ordered Hf0.5Ti0.5O2 (P2/c, monoclinic) by DFT-PBEsol -> a 5.459 Å, lattice parameter b 5.469 Å, unit cell dimension c 5.728 Å, crystal density 6.398 g/cc, average nearest-neighbour interatomic distance 1.945 Å, conventional unit cell angle β 118.2 deg; vs experimental value: Hf0.5Ti0.5O2 (Pbcn): density = 7.21 g/cm³
ZrTa2Nb3N6 (C2/m, monoclinic), at 12 GPa by DFT-PBE -> a 13.53 Å, lattice parameter b 3.102 Å, unit cell dimension c 6.220 Å, crystal density 10.65 g/cc, average nearest-neighbour interatomic distance 2.176 Å, min. Ta–1NN distance 2.162 Å
CsSrCl3 (Cm, monoclinic), -0.75% uniaxial strain along [100] by DFT-PBEsol -> a 7.898 Å, lattice parameter b 7.981 Å, unit cell dimension c 5.640 Å, crystal density 3.054 g/cc, average nearest-neighbour interatomic distance 2.980 Å, average lateral strain 0.280 %
ScTaInC (P-6m2, hexagonal) by DFT-PBEsol -> a 3.200 Å, unit cell dimension c 14.69 Å, crystal density 8.990 g/cc, average nearest-neighbour interatomic distance 2.416 Å
ordered Al0.5Ga0.5P (P-4m2, tetragonal), -3% biaxial strain in the (001) plane by DFT-PBEsol -> a 3.744 Å, unit cell dimension c 16.80 Å, crystal density 3.357 g/cc, average nearest-neighbour interatomic distance 2.336 Å, min. P–1NN distance 2.331 Å, distance from phosphorus to the furthest atom in its first coordination sphere 2.344 Å
Hf2TaS5Se (P3m1, trigonal), +3% uniaxial strain along [1-100] by PBE+D3(BJ) -> a 3.602 Å, unit cell dimension c 17.37 Å, crystal density 6.735 g/cc, average nearest-neighbour interatomic distance 2.528 Å, min. Ta–1NN distance 2.495 Å, distance from tantalum to the furthest atom in its first coordination sphere 2.641 Å
Fe3CdSn (R3m), +0.75% biaxial strain in the (0001) plane by DFT-PBE -> a 5.337 Å, unit cell dimension c 19.83 Å, crystal density 8.120 g/cc, average nearest-neighbour interatomic distance 2.575 Å, min. Sn–1NN distance 2.681 Å, distance from tin to the furthest atom in its first coordination sphere 3.084 Å
beta-ZnP2O6, -1% biaxial strain in the (001) plane by DFT-PBEsol -> a 7.603 Å, lattice parameter b 7.588 Å, unit cell dimension c 16.54 Å, crystal density 3.112 g/cc, average nearest-neighbour interatomic distance 1.562 Å, min. O–1NN distance 1.487 Å; vs experimental value: ZnP2O6 (Cc): a = 7.635, b = 7.608, c = 16.335 Å (single crystal, 293 K, single-crystal X-ray diffraction, on the paper's own axes); unstrained ZnP2O6 (amorphous): density = 2.88 g/cm³ (melt-quenched glass)